Computed values

formula & space group & system & expt. & functional & remark & result \\
\hline
Ru$_4$Al$_5$Ge & Cmmm & - & - & r²SCAN & - & heat of formation -0.7 eV/atom \\
B82 Ni$_2$In & - & - & - & M06-SX & - & density of states N(E) averaged over approximately E$_F$ ± 0.2 eV 0.317 states/eV per atom \\
TiRuNi$_3$Ga$_3$ & Amm2 & - & - & MACE-MPA-0 (machine-learned potential) & - & average volume per atom 13 Å^3/atom \\
SiO2 & Pnma & - & SiO2 (P3221): volume = 12.55 Å³/atom (diffraction) & SevenNet-l3i5 (machine-learned potential) & - & average volume per atom 9 Å^3/atom \\
Mg$_4$Pd$_3$Zn & R$\bar{3}$m & - & - & optB88-vdW & - & average volume per atom 16 Å^3/atom \\
Ti$_3$MnPd$_4$ & P4/mmm & (001) biaxial strain, ε$_∥$ = -2.4%, ε$_⊥$ = 0 & - & SG4 & - & density of states N(E) averaged over approximately E$_F$ ± 0.2 eV 0.603 states/eV per atom; strain energy 22.35 meV/atom; avg. in-plane stress (+ = tension) -10.78 GPa \\
ZnGe3C2 & P3m1 & - & - & SG4 & - & theoretical band gap 0.0 eV \\
HfSeTe & I2$_1$2$_1$2$_1$ & - & - & GW (G0W0@r²SCAN) & - & theoretical band gap 2.5 eV \\
Pb$_2$MoWO$_8$ & I$\bar{4}$ & - & - & GGA-PBEsol & - & heat of formation -1.9 eV/atom \\
stannite Cu$_2$CdSnS$_4$ & I$\bar{4}$2m & uniaxially strained by +1% along [110] & - & HSE & - & average volume per atom 22 Å^3/atom \\
IrSi$_4$O$_{10}$ & P4/ncc & - & - & LDA+U & - & hole eff. mass (directional harmonic avg.) 3.294 mₑ; largest atomic spin magnetic moment 1.730 Bohr magnetons \\
TeAsI & C2/m & - & - & MGGAC & - & average electron effective mass 0.28 mₑ \\
LaNiSb & P6$_3$/mmc & +2.4% (10$\bar{1}$0) biaxial strain & - & PBEsol+DMFT & - & theoretical band gap 0.0 eV \\
MnFe$_2$Pt$_2$Pd$_5$ & P4/mmm & - & - & r²SCAN & - & average volume per atom 15 Å^3/atom \\
rock-salt YN & Fm$\bar{3}$m & uniaxially strained by +0.75% along [001] & unstrained YN (Fm-3m): smallest direct gap = 1.45 eV (powder, optical absorption edge) & GW (G0W0@HSE06) & - & theoretical minimum direct energy gap 1.629 eV \\
Pt$_5$Zn$_3$ & Cmmm & - & - & HSE & doubtful: it includes the strain energy of another functional's geometry & heat of formation -0.6 eV/atom \\